First-principles data

At the GGA-PBE level, the (10-10) surface of Re2C (P63/mmc) (5.0 Å film) shows a surface energy γ of 3.04 J/m2. According to LDA, ordered GeS0.5Se0.5 (Pmc2_1) has a calculated E_gap of 0.83 eV. As measured, GeS0.5Se0.5 (alloy, Pnma) has a band gap of 1.28 eV (optical absorption). According to HSEsol, a film with its surfaces parallel to the (001) planes of silicon(IV) oxide (with a thickness of about 9 Å) has a calculated direct band gap of 5.228 eV. At the GGA-PBEsol level, Ca4Hf3ZrTe12 (P-1) shows an excess enthalpy over a mechanical mixture of Pnma CaHfTe3 and Pnma CaZrTe3 of -0.100 meV per atom. At the rev-vdW-DF2 level, a neutral Se-on-Mo antisite (site 1 of 3) in WMo3Se8 (Pmm2) (24-atom cell, from the pure elements) (remark: doubtful) shows an E_form of 5.11 eV. At the r²SCAN level, ruthenium substituting for tantalum in TaNbO5 (Pm) (biaxially strained by +2.4% in the ordered crystal's own (001) plane, 1 out of 4) shows a highest spin magnetic moment among all atomic sites of 1.455 μ_B. According to MACE-MPA-0 (machine-learned potential), the (111) surface of fluorite-type Al2Cu (Fm-3m) (6.6 Å film) has a surface energy γ of 1.13 J/m2. At the GGA-PBE level, the molybdenum diphosphide (010) surface (Cmc2_1) (slab thickness = 22.3 Å) shows a density of electronic states g(E) within roughly 0.2 eV on either side of the Fermi level of 0.214 states/eV per atom. According to GGA-PBEsol, KFe2S3 (Cmcm) (remark: doubtful) has a density of electronic states g(E) within roughly 0.4 eV on either side of the Fermi level of 0.599 states/eV per atom. According to GGA-PBEsol, CoNi2 (P-3m1) has an a-axis length of 2.446 Å, a length of lattice vector c of 6.006 Å, a density of 9.408 g cm⁻³, an average nearest-neighbor distance of 2.439 Å and a shortest interatomic distance of 2.439 Å. According to GGA-PBEsol, In2BAs3 (Imm2) has a cell volume per atom of 22.4 Å3/atom. At the GLLB-SC level, MgPbSeTe (R3m) (remark: doubtful) shows an electron effective mass of 0.26 mₑ. At the r2SCAN+D3(BJ) level, neutral fluorine in an interstitial position in rock-salt sodium iodide (32-atom simulation cell) (remark: doubtful) shows a total spin moment per cell of 0.001 μ_B and a highest spin magnetic moment among all atomic sites of 0.000 μ_B. According to rev-vdW-DF2, bismuth substituting for molybdenum in TiMoS4 (P-6m2) (substituted fraction x = 1/4) has a ΔE_sub of 5.23 eV. At the PBE+D3(BJ) level, WMoSe3Te (C2/m) shows a formation energy of -0.50 eV per atom. At the LDA level, the neutral boron self-interstitial in Al5BN4P2 (P3m1) (36-atom cell, chemical potentials of the pure elements) shows an E_form of 0.70 eV. At the GGA-PBE level, Na2CuTiS4 (P-6m2) shows a density of electronic states g(E) within roughly 0.4 eV on either side of the Fermi level of 0.571 states/eV per atom. At the SevenNet-l3i5 (machine-learned potential) level, the (010) surface of MgBe3O4 (Cm) (7.1 Å film) shows a surface energy γ of 0.77 J/m2. At the GGA-PBE level, the PtCuSn2 (010) surface (Pnnm) (slab thickness = 3.5 Å) (remark: doubtful: it includes the strain energy of another functional's geometry) shows a surface energy γ of 0.84 J/m2. At the GGA-PBE level, neutral antisite titanium on the cadmium sublattice in Ti2CdPb (I4/mmm) (32-atom simulation cell) shows a mean outward displacement of first-shell atoms from the defect site of -0.062 Å and a maximum host-atom displacement Δr_max of 0.103 Å. At the PBE+D3(BJ) level, Bi2InSbS2Te4 (Pm) shows a cell volume per atom of 29.4 Å3/atom. At the WC level, tellurium (P4/mmm) shows a density of electronic states g(E) within roughly 0.4 eV on either side of the Fermi level of 0.567 states/eV per atom. According to GGA-PBEsol, the (11-20) surface of wurtzite CuCl (P63mc) (3.7 Å film) has an average nearest-neighbor distance of 2.203 Å, a film thickness t from the outermost nuclear positions of 2.166 Å and a shortest interatomic distance of 2.203 Å. According to PBEsol+D3(BJ), Cs2Pb2Cl5F (Amm2) has an orientationally averaged effective hole mass (harmonic average) of 0.288 mₑ. At the r²SCAN level, Li9Bi2Sb (Immm) shows an a-axis length of 4.707 Å, a b-axis length of 6.635 Å, a length of lattice vector c of 14.12 Å, a density of 4.536 g cm⁻³, an average nearest-neighbor distance of 2.857 Å and a shortest interatomic distance of 2.838 Å. At the WC level, TiWTa2Ge4Si4 (C222) (remark: doubtful: it includes the strain energy of another functional's geometry) shows an excess enthalpy over a mechanical mixture of F222 TiTaGe2Si2 and F222 WTaGe2Si2 of -0.711 meV per atom. At the GGA-PBE level, Cs2MnH3F3 (Fmm2) shows a cell volume per atom of 21.1 Å3/atom. At the GGA-PBE level, a neutral tellurium vacancy defect (site 3 of 8) in SnGeSb4Te8 (P1) (28-atom cell, chemical potentials of the pure elements) (remark: doubtful) shows an E_form of 1.36 eV. At the GGA-PBE level, the KFe2As2 (101) surface (I4/mmm) (slab thickness = 7.2 Å) shows an average nearest-neighbor distance of 2.522 Å, a film thickness t from the outermost nuclear positions of 6.266 Å and a shortest interatomic distance of 2.291 Å. At the GGA-PBE level, the CuAl2-type iron digermanide (101) surface (slab thickness = 3.7 Å) (remark: not the ground state) shows a density of electronic states g(E) within roughly 0.2 eV on either side of the Fermi level of 0.632 states/eV per atom, a spin polarization ratio near the Fermi energy of -25.93 % and a highest spin magnetic moment among all atomic sites of 1.885 μ_B. At the WC level, a neutral Al vacancy (site 1 of 3) in GaAl3As4 (P2/m) (32-atom cell, from the pure elements) (remark: doubtful: it includes the strain energy of another functional's geometry) shows an E_form of 1.76 eV. At the GGA-PBE level, IrCoNiAl3 (P4mm) shows a density of electronic states g(E) within roughly 0.4 eV on either side of the Fermi level of 0.400 states/eV per atom, a spin polarization ratio near the Fermi energy of 10.12 % and a highest spin magnetic moment among all atomic sites of 0.478 μ_B.